Simulation summary

UNiSn in F-43m, Zn substituting for Ni, 1 in 8 / LDA / density of electronic states g(E) within roughly 0.4 eV on either side of the Fermi level 2.252 states/eV per atom / spin polarisation of the electronic states near the Fermi level 74.43 % / net magnetic moment of the simulation cell (spin only) 16.78 μ_B / largest on-site spin moment 1.787 μ_B
CoAgCu2 (11-20) in R3m, film thickness 6.5 Å / PBEsol / density of electronic states g(E) within roughly 0.2 eV on either side of the Fermi level 0.704 states/eV per atom / spin polarisation of the electronic states near the Fermi level -53.89 % / largest on-site spin moment 1.836 μ_B
Sc6Te3S2 in C2 / PBEsol / bulk modulus K 68 GPa
inverse spinel nickel gallate in Imma, N dopant on an O site (NO) (next to 3 Ga and 1 Ni), site fraction 1/16 / r2SCAN+rVV10 (remark: not the ground state) / net magnetic moment of the simulation cell (spin only) 7 μ_B / largest on-site spin moment 1.664 μ_B
TaNi2Al3 in P4/mmm, (110) surface, 4.0 Å film / vdW-DF3-opt2 (remark: doubtful) / density of electronic states g(E) within roughly 0.2 eV on either side of the Fermi level 0.555 states/eV per atom
V6RhCo in Pm-3, Ir dopant on a Co site (Ir_{Co}), site fraction 1/4 / HSE06 / density of electronic states g(E) within roughly 0.4 eV on either side of the Fermi level 0.529 states/eV per atom
Ba3W2O9 in R-3c, Mg dopant on a W site (MgW), site fraction 1/4 / AM05 / net magnetic moment of the simulation cell (spin only) 4 μ_B / largest on-site spin moment 0.624 μ_B
ZrSnS3Se in Imm2, neutral Sn vacancy (VSn), 24-atom host supercell, chemical potentials taken from the elemental phases / optB86b-vdW (remark: doubtful: it includes the strain energy of another functional's geometry) / ΔE_f 2.89 eV
Ag3Al in P-6m2 / r2SCAN+SOC / atomic volume 16.7 Å³ per atom
Sn3Ge8Si3 in Cm, Ga dopant on a Ge site (GaGe) (site 5 of 8), site fraction 1/16 / BEEF-vdW / density of electronic states g(E) within roughly 0.4 eV on either side of the Fermi level 0.134 states/eV per atom
LaZn4 (110) in Cmcm, film thickness 15.9 Å / HSE06 (remark: doubtful: it includes the strain energy of another functional's geometry) / surface formation energy 1.00 J m⁻²
V5Si in Cmmm, (010) surface, 18.3 Å film / r2SCAN+D3(BJ)-ATM / density of electronic states g(E) within roughly 0.2 eV on either side of the Fermi level 0.961 states/eV per atom
D022 vanadium trialuminide in I4/mmm, Zr dopant on an Al site (Zr_{Al}) (site 2 of 2), doped with 6.67% zirconium / r2SCAN / lattice parameter along the a axis 3.801 angstrom / c-axis length 8.334 angstrom / mean dopant–neighbour distance over the 12 closest atoms 2.816 angstrom / relative change in volume per atom 4.198 %
NaAlPb2O6 in R3 / PBEsol / atomic volume 12.3 Å³ per atom
LuNi in Pnma / SOGGA (remark: doubtful: it includes the strain energy of another functional's geometry) / ΔH_f -0.44 eV per atom; vs experiment: formation enthalpy = -95 kJ/mol, or -0.49 eV per atom (give or take 0.023, by high-temperature direct synthesis calorimetry)
tetragonal strontium hafnate, Ta dopant on a Hf site (TaHf), doped with 12.5% tantalum / r2SCANh / theoretical largest gap near E_F 4.845 eV / theoretical electronic gap between occupied and empty levels 0.000 eV; vs experiment: undoped SrHfO3 (cubic perovskite, Pm-3m): band gap = 6.1 eV